First-principles data

Crystal & Space group & System & Theory & Remark & Result & expt. \\
\hline
(1 1 0)-oriented YPd3O4 surface & Pm-3n & - & PBEsol & - & surface energy σ 1.2 J m⁻² & - \\
Ba2BiAlO6 & Fm-3m & - & r²SCAN & - & ΔH_f -2.4 eV atom⁻¹ & - \\
CsAuSiP2 & Cmme & temperature: 300 & r²SCAN & - & largest principal value of the r2SCAN BTE lattice thermal conductivity tensor at 300 K 4.96 W/mK; Tr(κ_L)/3 of the isotopically pure material at 300 K (BTE, r2SCAN functional) 2.52 W/mK; r2SCAN BTE 4ph share of heat-carrying phonon scattering at T = 300 K 18.0 %; phonon mean free path at 50% cumulative lattice thermal conductivity at 300 K (BTE, r2SCAN) 11.4 nm; κ_L along a at 300 K (BTE, r2SCAN) 4.96 W/mK; phonon thermal conductivity along b at 300 K from r²SCAN Boltzmann transport calculations 0.56 W/mK & - \\
CoIrSb6 & C2/m & elements: Co and Ir & r²SCAN & - & lowest Co–Ir antisite pair formation energy 0.01 eV & - \\
In2Al3Sb5 & C2 & temperature: 300, bands: hse06, carriers: electrons, doping: 19 & AMSET (r2SCAN's bands fitted to HSE06's, with spin-orbit coupling) & - & relative contribution of polar optical phonons to electron scattering in the pure crystal at 300 K 76 %; polar optical phonon scattering rate of electrons in the pure crystal at 300 K 6.8 per ps; thermoelectric power from AMSET for 10¹⁹ electrons/cm³ at 300 K -225 μV/K & - \\
Mo3AlC3 & Pm-3m & - & r²SCAN & - & atomic volume 11 A^3/atom & - \\
SiP & P63/mmc & - & HSE06 & - & electron complexity factor (HSE06) 9.9; HSE06 conduction-band effective mass in the light-mass direction 0.26 m0; effective mass m* of electrons along the axis of largest mass from the HSE06 hybrid functional 0.94 m0; minimum vertical separation between the two lowest conduction bands near the CBM (HSE06) 0.06 eV; assured HSE06 conduction-band complexity factor 4.6; assured electron DOS mass m_de calculated with the HSE06 hybrid functional 1.06 m0 & - \\
Ta3Ga2 & P4/mbm & spin-orbit: if heavy & Ziman's formula (on r2SCAN's electron-phonon coupling, with PBEsol's spin-orbit correction) & - & r2SCAN phonon-limited temperature coefficient of resistivity α at 300 K with any correction for spin-orbit coupling 0.359 % per K & - \\
Hf2Ni2Sn & P42/mnm & - & r²SCAN & - & ΔH_f -0.6 eV atom⁻¹ & - \\
(2 1 1)-oriented TiCoB4 surface & Pbam & NM calculation & r²SCAN & - & workfunction 4.9 eV & - \\
wurtzite GeSi & - & temperature: 300 & r²SCAN & - & largest principal value of the r2SCAN BTE lattice thermal conductivity tensor at 300 K 118.38 W/mK; Tr(κ_L)/3 of the isotopically pure material at 300 K (BTE, r2SCAN functional) 159.09 W/mK; r2SCAN BTE 4ph share of heat-carrying phonon scattering at T = 300 K 11.8 %; phonon mean free path at 50% cumulative lattice thermal conductivity at 300 K (BTE, r2SCAN) 721.1 nm; κ_L along a at 300 K (BTE, r2SCAN) 118.38 W/mK; phonon thermal conductivity along b at 300 K from r²SCAN Boltzmann transport calculations 118.38 W/mK & - \\
MnCO3 & P2/c & - & Boltzmann equation in the hybrid HSE06 & without scattering by spins & highest-to-lowest directional ratio of lattice thermal conductivity κ_l at 300 K obtained by solving the BTE with HSE06 1.21; HSE06 Boltzmann-transport lattice thermal conductivity κ_l along the poorest-conducting direction at 300 K 3.50 W/mK; orientation-averaged phonon thermal conductivity at 300 K calculated with the HSE06 hybrid functional 3.77 W/mK & MnCO3 (R-3c): thermal conductivity = 3.85 W/(m K) (polycrystal, 97% dense, 304 K, measured on a machined disk) \\
BaCaV2O7 & Pnma & - & r2SCAN+rVV10 & - & ΔH_f -3.1 eV atom⁻¹ & - \\
(0 0 1)-oriented PtGa5 surface & I4/mcm & - & r²SCAN & perhaps lowered by a distortion & surface energy σ 0.7 J m⁻² & - \\
Cs3ScSi2O6F2 & P-3m1 & - & r²SCAN & - & K_0 63 GPa & - \\
CaIn4Pb5 & P4/mmm & (113) surface & r²SCAN & - & workfunction 3.8 eV & - \\
CuGe3Si & P-3m1 & - & SCAN & - & ΔH_f 0.0 eV atom⁻¹ & - \\
Cu2MgGeTe4 & I-42m & temperature: 600, bands: hse06, carriers: electrons, doping: 19 & AMSET without the carriers' screening of phonons (r2SCAN's bands fitted to HSE06's, with spin-orbit coupling) & - & electron mobility at 600 K (AMSET) 155 cm² V⁻¹ s⁻¹; AMSET electron mobility along the second-best axis at 600 K 167 cm² V⁻¹ s⁻¹; relative contribution of polar optical phonons to electron scattering in the pure crystal at 600 K 78 %; polar optical phonon scattering rate of electrons in the pure crystal at 600 K 22.7 per ps; μ_e (n = 10¹⁹ cm⁻³, 600 K, AMSET) 101 cm² V⁻¹ s⁻¹; electrical conductivity at an electron concentration of 10¹⁹ cm⁻³ and 600 K (AMSET) 162 S/cm & - \\
Hf4Zr6Rh9AuPb2Bi8 & P-4 & - & HSE06 & - & calculated minimum direct band gap 1.19 eV & - \\
MgCd3Si4P8 & C2 & - & HSEsol & - & magnetization M 0.0 μB/atom & - \\
β-Ag2MoO4 & - & temperature: 900, bands: hse06, carriers: electrons, doping: 19 & AMSET without the carriers' screening of phonons (r2SCAN's bands fitted to HSE06's, with spin-orbit coupling) & - & thermoelectric power from AMSET for 10¹⁹ electrons/cm³ at 900 K -461 μV/K; n-type PF_max at 900 K calculated with AMSET 0.9 μW/(cm K²); (S²σ)_max along the best-performing axis (n-type, T = 900 K, AMSET) 0.9 μW/(cm K²); thermoelectric power factor (PF) anisotropy ratio, best/worst axis, with electron doping optimised for the best axis (AMSET, T = 900 K) 1.0; maximum n-type thermoelectric figure of merit at 900 K for an assumed κ_L 0.08 & - \\
BeGaBO4 & I-4 & - & Boltzmann equation in r2SCAN & - & off-diagonal share of the lattice thermal conductivity at 300 K from r2SCAN Boltzmann transport 0.24 %; ratio of largest to smallest principal lattice thermal conductivity at 300 K from the phonon Boltzmann equation at the r²SCAN level 1.28; lowest directional κ_L at 300 K (r2SCAN, phonon BTE) 57.07 W/mK; average phonon linewidth-to-frequency ratio at 300 K from the Boltzmann transport equation with r2SCAN 0.51 %; average lattice thermal conductivity at 300 K from the Boltzmann transport equation with r2SCAN 62.32 W/mK & - \\
Cu4Ga3Ge & R3 & - & isotropic Eliashberg theory in r2SCAN & - & isotropic Eliashberg T_c 2.8 K & - \\
(1 1 1)-oriented 3C-BaRuO3 surface & - & - & r²SCAN & - & surface energy σ 1.2 J m⁻² & - \\
IrTe5 & P-3m1 & - & r2SCAN, for the best-conducting or the mean polarisation & above a zero of ε1 at 0.85 eV that is too damped to count & lowest plasmon excitation energy (polarization-averaged or polarized along the best-conducting direction) 18.39 eV & - \\
CrMn4Cu2Al5Si6 & P4mm & - & r²SCAN & - & ΔH_f -0.3 eV atom⁻¹ & - \\
MnFe2TiO6 & R3 & start: r²SCAN & DFT (r2SCAN) & - & r2SCAN mean-field band gap underlying one-shot GW 0.77 eV & - \\
GdAgTi2O6 & Pmc21 & - & r²SCAN & - & K_0 168 GPa & - \\
AuCu3-type ScGa3 & - & spin-orbit: if heavy & r²SCAN & - & minimum over directions of the phonon-limited resistivity ρ at 300 K (r2SCAN, with SOC correction if any) 12.63 μΩ·cm; r2SCAN electrical resistivity anisotropy ratio (max/min, including any SOC correction) 1.00; electron-phonon resistivity at 77 K in the Ziman approximation 1.93 μΩ·cm; r2SCAN phonon-limited temperature coefficient of resistivity α at 300 K with any correction for spin-orbit coupling 0.364 % per K; Drude relaxation time at 300 K (r2SCAN, with any spin-orbit correction) 7.6 fs; bare plasma frequency from the r2SCAN functional, after any correction for spin-orbit effects 7.13 eV & - \\
Ca4RuSi & P4/nmm & - & PBEsol & - & magnetization M 0.0 μB/atom & - \\
NaCaBiN2 & Pmmm & - & r²SCAN & the magnetic order is undecided & max. atomic moment 0.08 Bohr magnetons; μ_0M_s 0.05 T; abs((N_↑ − N_↓)/(N_↑ + N_↓)) at E_F 66 % & - \\
LaZn3Sb3 & R-3 & - & HSEsol & - & atomic volume 26 A^3/atom & - \\